First-principles data

* CdInAlO$_{4}$ (space group R3m), (11-20) biaxial strain, ε$_{∥}$ = +1.6%, ε$_{⊥}$ = 0: PBEsol calculated electronic band gap 0.86 eV
* KTaO3 (space group Pm-3m): SevenNet-l3i5+D3(BJ) (machine-learned potential) formation energy -2.74 eV/atom [observed: formation enthalpy = -1408 kJ/mol (perovskite, powder, calorimetry)]
* In$_{4}$PAs$_{2}$Sb (space group Pm): PET-MAD-S 1.6 (machine-learned potential) incompressibility 54 GPa
* Hf$_{2}$S$_{3}$Te (space group P3m1): HSEsol calculated electronic band gap 0.00 eV
* Cu$_{2}$CdSnO$_{4}$ (space group P4mm): r2SCAN+rVV10 volume per atom 13.6 Å^3/atom
* C15 CaAl$_{2}$, ε$_{biax}$ = +2% in the (001) plane: PBEsol ρ 2.423 g/cc, mean nearest-neighbor separation 2.974 Å, minimum first-shell distance around Ca 3.279 Å, longest Ca bond length in the first coordination shell 3.473 Å, out-of-plane strain ε$_{⊥}$ for the (001) orientation -0.875 % [observed: unstrained CaAl2 (Fd-3m): density = 2.405 g/cm³ (X-ray density)]
* Pb$_{3}$ZnS$_{4}$ (space group R-3m), 4 GPa: PBE+D3(BJ) volume per atom 22.1 Å^3/atom
* Ru$_{7}$Ni (space group P4/mmm): LDA DOS within ~0.2 eV of E$_{F}$ 1.907 states/eV per atom
* KFe2BiAs (space group I4mm): PBEsol net magnetic moment μ 0.71 Bohr magnetons per atom
* Mg$_{3}$Zn$_{3}$S$_{4}$Se$_{2}$ (space group Cm): SevenNet-l3i5 (machine-learned potential) lowest zone-center optical phonon frequency (negative if imaginary) -58.00 cm-1
* zincblende SiGe: B3LYP calculated minimum direct energy gap 2.384 eV
* PtCu6 (space group R-3m): EAM (force field) Voigt–Reuss–Hill shear modulus 41.89 GPa, Hill-averaged Young's modulus 114.1 GPa, C$_{11}$ 210.4 GPa, C$_{12}$ 110.6 GPa, C$_{13}$ 90.05 GPa, C$_{33}$ 238.9 GPa
* KCaCO$_{3}$F (space group P-6m2), ε$_{biax}$ = +2% in the (0001) plane: r2SCAN volume per atom 14.7 Å^3/atom [observed: unstrained KCaCO3F (P-6m2): volume = 14.34 Å³/atom (295 K, diffraction)]
* monoclinic Ba$_{2}$BiTaO$_{6}$: PBEsol calculated electronic band gap 2.37 eV [observed: Ba2BiTaO6 (R-3): band gap = 3.2 eV (film, 40 nm, optical absorption)]
* Co4Pt2TiNiAl8 (space group Imm2): PBEsol DOS within ~0.4 eV of E$_{F}$ 0.545 states/eV per atom
* Fe$_{3}$PtNi$_{4}$ (space group R-3m), (0001) biaxial strain, ε$_{∥}$ = +2.25%, ε$_{⊥}$ = 0: PBEsol DOS within ~0.2 eV of E$_{F}$ 1.023 states/eV per atom, spin polarization near the Fermi level -69.31 %, largest local magnetic moment (spin contribution) 2.734 μ_B, strain energy 16.30 meV per atom, avg. in-plane stress (+ = tension) 10.13 GPa
* AlVO$_{3}$ (space group Pm-3m): PET-OMat-S (machine-learned potential) incompressibility 193 GPa
* Ge2SSe (space group Amm2): rev-vdW-DF2 (remark: doubtful) directionally averaged hole effective mass (harmonic mean) 0.119 m_e
* Hf$_{3}$Co$_{3}$GeSi$_{2}$ (space group P-6): PBEsol ρ 10.85 g/cc, mean nearest-neighbor separation 2.495 Å, a-axis lattice constant 6.257 Å, lattice constant c 3.796 Å, mean bond length between the Hf site and its 15 nearest neighbours 2.925 Å
* MnSe (manganese selenide) (space group P6$_{3}$/mmc), +1% uniaxial deformation along [0001], cell otherwise fixed: r2SCAN (remark: without LO-TO splitting) ω$_{max}$(Γ) 215 cm-1
* YTiAl$_{2}$O$_{6}$ (space group I-42m): PBE volume per atom 9.9 Å^3/atom
* SnMgSSe (space group P-6m2), 4 GPa: LDA DOS within ~0.2 eV of E$_{F}$ 0.325 states/eV per atom
* Hf$_{3}$Nb$_{2}$O$_{10}$ (space group I4/mmm), (001) biaxial strain, ε$_{∥}$ = +2.4%, ε$_{⊥}$ = 0: PBEsol (remark: doubtful: two programs disagree under PBEsol) strain energy 23.86 meV per atom
* Rb2ClBr (space group P4/mmm), -1.5% biaxial strain in the (001) plane: r2SCAN calculated minimum direct energy gap 4.810 eV
* Tl$_{3}$SbTe$_{3}$ (space group R3m), sheared by +4.5% between the [0001] and [11-20] axes: PBEsol (remark: doubtful: the gap is so narrow that the bands may be crossed or inverted) calculated electronic band gap 0.12 eV
* PbAl$_{2}$SnO$_{6}$ (space group I-42m): LAK electron band mass 0.68 m_e
* FePd (iron palladium) (space group Pm-3m): PBEsol (remark: not the ground state) volume per atom 13.5 Å^3/atom
* tetragonal hafnia, 12 GPa: LDA orientationally averaged electronic relative permittivity ε$_{r}$,∞ 5.122 [observed: HfO2 (phase not stated) at ambient pressure: electronic permittivity = 4 (refractive index squared)]
* Al$_{4}$SbAs$_{3}$ (space group P-43m), in the unit cell of Ga$_{4}$SbAs$_{3}$: r2SCAN calculated minimum direct energy gap 1.113 eV
* Cs$_{2}$LuAgI$_{6}$ (space group Fm-3m), sheared by +1.5% between the [110] and [001] axes: revPBE+D3(BJ) calculated minimum direct energy gap 2.260 eV
* BiVTe$_{4}$ (space group C2/m): PBEsol volume per atom 28.2 Å^3/atom
* Ba3SrNb2O9 (space group P-3m1), -1% uniaxial strain along [0001]: PBEsol calculated electronic band gap 2.99 eV